| compound | space group | case | method | volume [Å³ per atom] | observed |
|---|---|---|---|---|---|
| L1₂-ordered Pt3Ag | - | - | DFT (PBEsol) | 15.3 | volume 14.83 Å³/atom (diffraction) |
| GaAlN2 | P-4m2 | under 10 GPa | r2SCAN meta-GGA | 10.4 | - |
| AgY2Sc | P4/mmm | - | PET-MAD-S 1.6 (machine-learned potential) | 26.6 | - |
| MgNa2SnSSe3 | Cm | - | BEEF-vdW | 29.9 | - |
| PdRuGe | P6_3/mmc | - | r2SCAN+D3(BJ)-ATM | 14.2 | - |
| InSnP | F-43m | - | MS2 | 26.6 | - |
| AgHg2GaSe4 | I-42m | - | DFT (PBEsol) | 26.6 | - |
| lead telluride (PbTe) | P6_3/mmc | under uniaxial strain of +1.6% in the [11-20] direction | MS2 | 34.1 | unstrained PbTe (Fm-3m): volume 33.61 Å³/atom (298 K, diffraction) |
| Tl7InS4 | P3m1 | - | PET-MAD-S 1.6 (machine-learned potential) | 30.3 | - |
| WCr2 | Fd-3m | - | DFT (PBEsol) | 12.7 | - |
| TiPd2 | I4/mmm | under uniaxial strain of -3% in the [001] direction | SOGGA11 | 15.6 | - |
| CaHfCu4Al2 | P-6m2 | - | MACE-MPA-0 (machine-learned potential) | 16.8 | - |